First-principles data

r²SCAN predicts that ThFeAl (space group I41md) has an enthalpy of formation of -0.05 eV per atom.

GGA-PBE gives FeVO2F4 (space group Pc) a volume per atom of 13.8 A^3/atom.

r2SCAN+D4 predicts that Zr2AsTe2 (space group R-3m) has a net magnetization of 0.00 Bohr magnetons per atom.

r2SCAN+rVV10 predicts that As2O3 (space group P21) has a volume per atom of 17.6 A^3/atom. Experimentally, As2O3 (P21/c) has a volume of 15.41 Å³/atom (diffraction).

r2SCAN+rVV10 gives Mn2CrTi2N5 (space group R3m) an enthalpy of formation of -1.21 eV per atom.

r²SCAN predicts that YAsSe (space group Pnma) has a volume per atom of 22.5 A^3/atom.

the RPA on the volume (on PBEsol's orbitals) predicts that anticotunnite Li2S has a V_0 (RPA) of 14.20 A^3/atom. Experiment gives Li2S (Fm-3m) a volume of 15.62 Å³/atom (diffraction).

HSE gives LuN (space group Fm-3m) a net magnetization of 0.00 Bohr magnetons per atom.